Crystal & Space group & System & experiment & Theory & Remark & Result \\
\hline
δ-HfN & - & P = 8 GPa & - & GGA-PBEsol & - & electronic DOS in a window of about ±0.2 eV centered on the Fermi energy 0.291 states/eV per atom; mean Fermi speed 11.27 10⁵ m/s \\
AlCo & R-3m & (0001) biaxial strain, ε = +0.5% & - & DFT-LDA & - & magnetic moment 0.61 Bohr magnetons per atom \\
TaScO4 & P-4m2 & P = 10 GPa & - & PET-OMat-S (machine-learned potential) & - & V/N 10.3 Å^3/atom \\
Lu2Si2O7 & Fd-3m & +0.5% uniaxial deformation along [110] & unstrained Lu2Si2O7 (C2/m): volume 12.51 Å³/atom (293 K, diffraction) & MACE-MPA-0 (machine-learned potential) & - & V/N 9.9 Å^3/atom \\
Sn2Au & I4/mmm & (001) biaxial strain, ε = -1.2% & unstrained Sn2Au (ε, orthorhombic, Pbca): density 10.07 g/cm³ & GGA-PBEsol & - & a 3.224 Å; unit-cell edge length c 13.08 Å; D_calc 10.61 g cm⁻³; mean NN distance 2.980 Å; smallest first-neighbour distance of gold 2.980 Å; distance from gold to the furthest atom in its first coordination sphere 3.224 Å \\
ordered InP0.5Sb0.5 & P-4m2 & - & - & PBE+D3 & - & formation enthalpy -0.15 eV/atom \\
AlGa4In3Sb8 & Pm & - & - & PET-OMat-S (machine-learned potential) & without LO-TO splitting & highest optical phonon frequency at Γ 290 cm⁻¹ \\
Cr2CdSe4 & Fd-3m & with the lattice vectors of CdCr2S4 & unstrained Cr2CdSe4 (spinel, Fd-3m): saturation moment per atom 0.771 μB (4 K) & HSEsol & - & magnetic moment 0.86 Bohr magnetons per atom \\
rock-salt LaO & Fm-3m & - & Debye temperature 305 K (polycrystal, calorimetric, normal-state heat capacity) & GGA-PBEsol & - & elastic tensor component C44 53.25 GPa; ν_H 0.286; polycrystalline longitudinal elastic wave velocity v_l 5.498 km/s; polycrystalline transverse sound velocity 3.012 km/s; Debye temperature from elastic wave velocities 392.1 K \\
ZnHg2Te3 & Imm2 & +3% uniaxial deformation along [010] & - & GGA-PBE & - & a 4.594 Å; b lattice parameter 14.17 Å; unit-cell edge length c 6.380 Å; D_calc 6.790 g cm⁻³; mean NN distance 2.760 Å; smallest first-neighbour distance of tellurium 2.698 Å \\
PbSi4C5 & I-4 & - & - & PET-OMat-S (machine-learned potential) & without LO-TO splitting & highest optical phonon frequency at Γ 801 cm⁻¹ \\
24R-SiC & R3m & (0001) biaxial strain, ε = -2.4% & - & MACE-MPA-0 (machine-learned potential) & - & strain-induced change in total energy 22.39 meV atom⁻¹; average in-plane stress (tensile positive) -14.73 GPa \\